Simulation summary

crystal	symmetry	case	theory	remark	refractive index	birefringence	measured
sanbornite (barium disilicate)	-	-	B3LYP	of the electrons alone, at long wavelengths	1.58	0.0234	refractive index = 1.617 (sanbornite (β, orthorhombic), at 589 nm, single value for biaxial crystal)
MgO	Fm-3m	on the r2SCAN+rVV10 structure	r²SCAN	of the electrons alone, at long wavelengths	1.73	0.000	refractive index = 1.66 (periclase, at 4300 nm)
beta-cadmium diphosphide	-	single point on the r2SCAN geometry	r²SCAN with independent particles and G0W0's gap, at 589 nm	-	3.24	0.0906	refractive index = 3.281 (single crystal, at 632.8 nm, along c, 293 K)
CoTiO3	R-3	-	RPBE	of the electrons alone, at long wavelengths	3.34	0.767	-
chalcopyrite CdSnP2	I-42d	-	r²SCAN	of the electrons alone, at long wavelengths	3.28	0.0502	refractive index = 3.1 (chalcopyrite, at 1600 nm)
tetragonal scheelite bismuth vanadate	I41/a, no. 88	-	PBE+D3	of the electrons alone, at long wavelengths	2.65	0.219	BiVO4 (phase not stated): refractive index = 2.45 (single crystal, at 670 nm, mean refractive index)
Ba3MgTa2O9	P-3m1	-	HSE06+D3	of the electrons alone, at long wavelengths	2.02	0.0198	-
perovskite BaZrS3	Pnma	-	r²SCAN+D3	of the electrons alone, at long wavelengths	2.88	0.0234	-
7M weberite calcium pyrotantalate	-	-	LDA	of the electrons alone, at long wavelengths	2.18	0.0116	-
rocksalt barium selenide	Fm-3m, no. 225	structure relaxed with r2SCAN+rVV10	r²SCAN+rVV10 with independent particles and r²SCAN+rVV10's gap, at long wavelengths	-	2.26	0.000	refractive index = 2.268 (B1, at 589 nm)
orthorhombic BaGd2O5Zn	Pnma, no. 62	structure relaxed with r2SCAN+rVV10	HSE06	on the structure from r²SCAN+rVV10, of the electrons alone, at long wavelengths	2.03	0.0223	-
rocksalt rubidium bromide	-	-	PBEsol	of the electrons alone, at long wavelengths	1.61	0.000	refractive index = 1.525 (at 10000 nm)